Calculated properties

rock salt strontium sulphide by PBE0@PBE → calculated Eg (direct) 4.708 eV [measured: smallest direct gap = 4.83 eV (NaCl structure, 2 K, at X)]
α-quartz silicon dioxide (space group P3121), (0001) in-plane biaxial strain of -1.2% by HSE06@PBE → calculated Eg (direct) 8.020 eV [measured: unstrained SiO2 (P42/mnm): optical gap = 8.75 eV (single crystal, 290 K, optical absorption threshold)]
3C-SiC (space group F-43m), +1.8% shear strain between [001] and [110] by GW (G0W0 from PBE) → calculated Eg (direct) 5.490 eV [measured: unstrained SiC (cubic, F-43m): smallest direct gap = 6.0 eV (300 K)]
aurous sulfide (Au2S) (space group Pn-3m), (001) in-plane biaxial strain of +2% by PW91 → calculated Eg (direct) 1.655 eV
galena (PbS) (space group Fm-3m), +2.4% biaxial strain in the (001) plane by r2SCAN → calculated Eg (direct) 0.819 eV [measured: unstrained PbS (rocksalt, Fm-3m): smallest direct gap = 0.41 eV (300 K)]
rubidium silver bismuth chloride (Rb2AgBiCl6) (space group Fm-3m) by SCAN → calculated Eg (direct) 3.006 eV
sphalerite-type cadmium(II) selenide, pressure: 1.5 GPa by r2SCAN → calculated Eg (direct) 1.082 eV [measured: CdSe (zincblende, F-43m) at ambient pressure: band gap = 1.7 eV (300 K)]
cubic K3Sb (space group Fm-3m) by HSE06@PBE → calculated Eg (direct) 1.447 eV [measured: band gap = 1.4 eV (cubic, p-type photocathode)]